Simulation summary

In2AlGaN4 [Pm, monoclinic], (1,1) superlattice; DFT (PBEsol); mean bond length at the Ga site for 4-fold coordination: 1.957 angstrom; mean bond length at the Al site for 4-fold coordination: 1.915 angstrom
rhombohedral O$_6$TeW [R$\bar{3}$], 1 + 1 superlattice; DFT (PBEsol); direction-averaged hole mass m$_h$ (harmonic mean): 4.421 m0
orthorhombic KLaSb [Imm2]; DFT (PBE); electronic DOS in a window of about ±0.4 eV centered on the Fermi energy: 0.632 states/eV per atom
fcc scandium; DFT (PBEsol); electronic DOS in a window of about ±0.4 eV centered on the Fermi energy: 1.914 states/eV per atom
PtSe$_2$ (platinum diselenide), two-dimensional crystal, two layers, turned 180°, Se over Se; PBE+rVV10L; CBM depth below vacuum: 4.55 eV
GaTe (gallium telluride), two-dimensional crystal, two layers, parallel, Te over a hollow; DFT (LDA) (remark: doubtful); ionization potential: 5.06 eV
trigonal Hg$_2$MgS$_4$Zn [P3m1], 1 + 1 superlattice; DFT (PBEsol); calculated density: 5.560 g/cm³; nearest-neighbor distance averaged over all atoms: 2.429 angstrom; a: 4.019 angstrom; c-axis length: 13.22 angstrom; mean bond length at the Zn site for 4-fold coordination: 2.388 angstrom; mean bond length at the Mg site for 4-fold coordination: 2.443 angstrom
hexagonal WS$_2$ (tungsten disulfide) [P6$_3$/mmc]; PBE+D3(BJ); static dielectric constant: 11.7
Sb2SeTe2, sheet, two layers, parallel, Te over Te; PBEsol+D3(BJ) (remark: doubtful); CBM depth below vacuum: 4.78 eV
monoclinic AgAuCs$_2$O$_2$ [C2/m], 1 + 1 superlattice; DFT (r2SCAN) (remark: doubtful); direction-averaged hole mass m$_h$ (harmonic mean): 0.633 m0
tetragonal GeO$_2$ (germanium dioxide) [I4$_1$/amd]; DFT (LDA); atomic volume: 10.1 Å³ per atom; vs measured: GeO2 (P42/mnm): volume = 9.26 Å³/atom (diffraction)
tetragonal Ba$_2$O$_6$SnTi [P4/mmm]; DFT (PBEsol); calculated bandgap: 1.86 eV
cubic Mg$_3$As$_2$ (magnesium arsenide) [Pn$\bar{3}$m]; MACE-MPA-0+D3(BJ) (machine-learned potential); E$_{form}$: -0.45 eV atom⁻¹; vs measured: Mg3As2 (phase not stated): formation enthalpy = -440 kJ/mol (298 K, Knudsen effusion mass spectrometry)
WVSeSTe2 [P3m1], (2,2) superlattice; PBE+D3(BJ); atomic volume: 20.9 Å³ per atom
MoTe$_2$ (molybdenum ditelluride), two-dimensional crystal, two layers, parallel, Te over a hollow; DFT (r2SCAN) (remark: doubtful); ionization potential: 4.94 eV
PbSnSeTe [P4/mmm]; DFT (LDA); E$_{form}$: -0.35 eV atom⁻¹
tetragonal Pb$_2$ZrTiO$_6$ (PZT 50/50) [P4mm], 1 + 1 superlattice; PET-OMAD-S+D3(BJ) (machine-learned potential); atomic volume: 13.1 Å³ per atom
tetragonal CdS$_2$Zn [P4/mmm], 1 + 1 superlattice; DFT (r2SCAN); atomic volume: 18.5 Å³ per atom
tetragonal CdO$_2$Zn [P4/mmm]; DFT (PBEsol); atomic volume: 11.6 Å³ per atom
Sc2In2AlGaN6 [Pmm2], (1,1) superlattice; WC; electron band mass: 0.17 m0
In$_2$SSe, two-dimensional crystal; DFT (LDA) (remark: doubtful); CBM depth below vacuum: 4.88 eV
CuIr [P4/mmm], 3 + 3 superlattice; PET-OMAD-S (machine-learned potential); atomic volume: 12.8 Å³ per atom
tetragonal AsB$_2$InP$_2$ [I$\bar{4}$m2]; DFT (PBEsol); electronic DOS in a window of about ±0.4 eV centered on the Fermi energy: 0.076 states/eV per atom
orthorhombic CoGeNiSi [Pmm2]; DFT (r2SCAN); calculated bandgap: 0.00 eV
monoclinic AlBGaP$_4$Sc [Pm], 1 + 1 superlattice; DFT (PBE); E$_{form}$: -0.42 eV atom⁻¹
monoclinic GaInN$_3$Sc [Pm], 1 + 1 superlattice; DFT (PBE); electron band mass: 0.20 m0
orthorhombic AlW$_2$ [Fmmm]; DFT (PBEsol); E$_{form}$: 0.03 eV atom⁻¹
FeW [Pm-3m], 1 + 1 superlattice; RPBE (remark: doubtful: it includes the strain energy of another functional's geometry); E$_{form}$: 0.22 eV atom⁻¹
hexagonal HgMgSe$_2$ [P6$_3$mc]; DFT (r2SCAN); atomic volume: 27.9 Å³ per atom
Ga2AsP [P-4m2], 2 + 2 superlattice; DFT (r2SCAN); atomic volume: 21.5 Å³ per atom
monoclinic GeNi$_4$Si$_3$ [Pm]; DFT (r2SCAN); electronic DOS in a window of about ±0.4 eV centered on the Fermi energy: 0.263 states/eV per atom
hexagonal TiAl (titanium aluminide) [P$\bar{6}$m2], 1 + 1 superlattice; DFT (PBEsol); atomic volume: 16.2 Å³ per atom